First-principles data

compound & space group & lab value & method & result \\
\hline
Pb3Bi2S6 & Cmcm & a = 4.09, b = 13.58, c = 20.51 Å (diffraction, on the paper's own axes) & BLYP & lattice parameter a 4.172 angstrom; b 14.064 angstrom; unit cell dimension c 21.552 angstrom \\
skutterudite CeFe4P12 & - & - & revTPSS & elastic stiffness constant C33 379 GPa; elastic stiffness constant C44 133 GPa; elastic stiffness constant C66 133 GPa \\